## VF2 [P42/mnm], under +0.5% of biaxial strain in the (001) plane
DFT (PBEsol) results
largest spin moment on one atom: 2.688 μB

## WSiC2 [R3m], (11-20) surface, 7.8 Å film
PET-OMat-S (machine-learned potential) results
surface energy: 1.93 J/m2

## 2H-tungsten(IV) sulfide [No. 194], two-dimensional crystal, layer number N = 1
DFT-LDA results
electron affinity: 4.00 eV
expt.: WS2 (R3m): electron affinity = 3.62 eV (film, 1 layer, inverse photoemission with UPS)

## PdCo2Si6(10-10) slab [No. 164], d_slab = 9.8 Å
optB86b-vdW results
remark: doubtful: it includes the strain energy of another functional's geometry
surface energy: 1.84 J/m2